Simulation summary

When a (10-10)-oriented film of Cu₂Al (~11 Å thick ({211} of the parent cubic lattice), outermost Al replaced by In) is calculated with HSE06 hybrid DFT, the computed VBM–CBM gap is 0.0 eV.

When silver aluminum ditelluride (AgAlTe₂) in I-42d is calculated with HSE12, the computed widest band gap in the vicinity of the Fermi level is 2.408 eV and the computed E_LUMO − E_HOMO is 2.408 eV. As measured, AgAlTe2 (I-42d) has a band gap of 2.35 eV.

When a neutral Al-on-Y antisite in Y3AlO in Pm-3m (40-atom cell, from the pure elements) is calculated with DFT (PBEsol) (remark: doubtful), the E_form is 1.8 eV.

We ran r2SCAN meta-GGA on a Pb-for-Sn substitution (Pb_Sn) in Pd₂CuSn in P4/mmm (substituted fraction x = 1/8) and found that its energy of substitution is 0.8 eV.

When the ScPtAl (001) surface in Pnma (11.3 Å thick film) is calculated with HSE06 hybrid DFT, the vacuum work function is 3.6 eV.

When Pb4Cd2Se5Te in P-3m1 is calculated with LAK, the electron effective mass m* is 0.19 m_e.

We ran DFT-LDA on RbMgAgTe2 in I-4m2 (remark: doubtful) and found that its ε_∞ (isotropic average) is 6.360 and its long-wavelength index of refraction (isotropic average) is 2.522.

When a neutral N vacancy (site 4 of 8) in In3GaAl4N8 in P3m1 (48-atom cell) is calculated with r2SCAN meta-GGA, the total spin magnetic moment of the cell is 1 Bohr magnetons and the maximum local spin moment is 0.066 Bohr magnetons.

We ran DFT (PBEsol) on Ag₂Au₆Sn in Imm2 and found that its density of states within about 0.4 eV of the Fermi energy is 0.307 states/eV per atom, its highest Γ-point phonon frequency of the simulation cell is 140.9 1/cm and its Au₈Sn–Ag₈Sn mixing energy (I4/mmm endmembers as reference) is -30.61 meV per atom.

We ran DD-RSH-CAM on Al₇P₂As₅ in Cm and found that its computed widest band gap in the vicinity of the Fermi level is 2.191 eV and its computed E_LUMO − E_HOMO is 2.191 eV.

When an Ag-for-Ge substitution (Ag_Ge) (6-fold site) in Al₆Ge₅ in R-3c (substituted fraction x = 1/20) is calculated with HSE06 hybrid DFT, the computed E_LUMO − E_HOMO is 0.000 eV.

We ran r2SCAN+SOC on Ta₅Mo₂ in R-3m and found that its mean atomic volume is 17 Å3/atom.